## cubic Ba2 Ca1 O6 W1 (Fm3̄m)
HSE06 results
computed bandgap: 4.3 eV
lab value: Ba2 Ca1 O6 W1 (I4/m): optical gap = 3.6 eV (at room temperature, from the onset of optical absorption)

## tetragonal Ag1 Pt2 Ta1 (I4/mmm)
PET-OMat-S (machine-learned potential) results
min. optical phonon freq. at Γ (imag. as negative): 114.0 1/cm

## B19 MoRh, shear strain of +3% between the [100] and [001] directions
r2SCAN results
mean density of states in a window of roughly ±0.2 eV centred on EF: 0.729 states/eV per atom
average vF: 5.195 10⁵ m/s
strain-induced change in total energy: 4.069 meV/atom
shear stress τ: 3.318 GPa

## orthorhombic Bi1 In2 O8 W1 (Cmmm)
PET-MAD-S 1.6 (machine-learned potential) results
mean atomic volume: 13 A^3/atom

## monoclinic Cu2 Hg1 S1 Se3 Si1 (Cm)
r2SCAN results
me*: 0.09 m₀

## tetragonal Bi1 Ca2 Rb2 Sb1 (P4mm), +3% axial strain along [100] at fixed cross-section
LDA results
computed direct band gap: 1.275 eV

## BaIr2Si2 (I4/mmm)
PBEsol results
resistivity ρ at 300 K: 19 uOhm cm

## monoclinic Cl5 Cr1 Na2 O1 (Cm)
PBEsol results
maximum local spin moment: 0.830 μ_B